Calculated properties

Q: What does DFT (LDA) give for AgBaP3 (space group R-3m)?
A: The cell volume per atom is 24.2 Å^3/atom.

Task: estimate the DFT-r2SCAN result for Ru2PrSi2 (space group I4/mmm).
Answer: cell volume per atom 17.5 Å^3/atom

Q: What does DFT-r2SCAN give for ScMg6Ti2C (space group P-3m1)?
A: The cell volume per atom is 19.7 Å^3/atom.

Task: estimate the r2SCAN+rVV10 result for Bi8Cu3LiTe2 (space group P3m1).
Answer: cell volume per atom 29.1 Å^3/atom

Task: estimate the r2SCAN+rVV10 result for Pd2Cu7Te12 (space group P-31m).
Answer: cell volume per atom 22.1 Å^3/atom

Task: estimate the DFT-r2SCAN result for ZnTeSe2 (space group I-43m).
Answer: cell volume per atom 31.1 Å^3/atom

In the lab, VCrO4 (Cmcm) shows a volume of 11.38 Å³/atom (diffraction).
Task: estimate the r2SCAN+U result for VCrO4 (space group P2/c).
Answer: cell volume per atom 9.6 Å^3/atom

Task: estimate the r2SCAN+rVV10 result for Sn7PbO16 (space group P2).
Answer: cell volume per atom 12.0 Å^3/atom

Task: estimate the r2SCAN+U result for VSiB2O6 (space group R-3).
Answer: cell volume per atom 8.4 Å^3/atom

Q: What does HSE06+D3 give for SnCaCs2F6 (space group Fm-3m)?
A: The cell volume per atom is 19.6 Å^3/atom.

In the lab, CdTe (F-43m) shows a volume of 34.01 Å³/atom (diffraction).
Task: estimate the r2SCAN+rVV10 result for rock-salt CdTe (space group Fm-3m).
Answer: cell volume per atom 27.6 Å^3/atom

Task: estimate the DFT-r2SCAN result for GaZn2AsS2 (space group Cmc21).
Answer: cell volume per atom 20.7 Å^3/atom

Task: estimate the DFT-r2SCAN result for BeOsGe (space group P4/nmm).
Answer: cell volume per atom 12.7 Å^3/atom

Q: What does r2SCAN+rVV10 give for ZnIn2Ga2As4Te (space group Cm)?
A: The cell volume per atom is 25.7 Å^3/atom.

Task: estimate the r2SCAN+rVV10 result for Ir3Ge2Te (space group P21/c).
Answer: cell volume per atom 16.9 Å^3/atom

Task: estimate the DFT-r2SCAN result for LaBaC4 (space group C2/m).
Answer: cell volume per atom 19.6 Å^3/atom

Q: What does DFT-r2SCAN give for MoNbN (space group P4/mmm)?
A: The cell volume per atom is 12.5 Å^3/atom.

Q: What does DFT-r2SCAN give for AgLaOTe (space group P4/mmm)?
A: The cell volume per atom is 22.8 Å^3/atom.

Q: What does rev-vdW-DF2 give for In2BaSe2 (space group R-3m)?
A: The cell volume per atom is 31.9 Å^3/atom.

Task: estimate the DFT-r2SCAN result for Zn3Al2Si7Se4 (space group P-4m2).
Answer: cell volume per atom 21.9 Å^3/atom

Q: What does DFT-HSE06 give for Sb3AsO6 (space group P213)?
A: The cell volume per atom is 26.6 Å^3/atom.

Task: estimate the DFT-r2SCAN result for Ti2BeB3 (space group P6/mmm).
Answer: cell volume per atom 9.1 Å^3/atom

Q: What does DFT-r2SCAN give for Hf3MgN4 (space group P63/mmc)?
A: The cell volume per atom is 11.4 Å^3/atom.

As measured, PbPd2Dy2 (P4/mbm) has a volume of 21.96 Å³/atom (diffraction).
Task: estimate the DFT-r2SCAN result for PbPd2Dy2 (space group P4/mbm).
Answer: cell volume per atom 22.1 Å^3/atom

Task: estimate the DFT-r2SCAN result for rock-salt InSe (space group Fm-3m).
Answer: cell volume per atom 25.2 Å^3/atom

Task: estimate the r2SCAN+rVV10 result for InZnSbTe (space group R3m).
Answer: cell volume per atom 31.6 Å^3/atom

Task: estimate the r2SCAN+rVV10 result for GaCuTeSe (space group Cc).
Answer: cell volume per atom 24.1 Å^3/atom

Task: estimate the DFT-HSE06 result for SbBO4 (space group I41/amd).
Answer: cell volume per atom 8.9 Å^3/atom

Task: estimate the r2SCAN+rVV10 result for Ac3AsSe2 (space group Immm).
Answer: cell volume per atom 31.8 Å^3/atom

Q: What does DFT-HSE06 give for FeCoBi2O6 (space group R3)?
A: The cell volume per atom is 11.7 Å^3/atom.

Task: estimate the DFT-r2SCAN result for AlTi3V2N3 (space group P4/mmm).
Answer: cell volume per atom 11.3 Å^3/atom

Q: What does DFT-r2SCAN give for Co3Mn (space group Cmmm)?
A: The cell volume per atom is 11.6 Å^3/atom.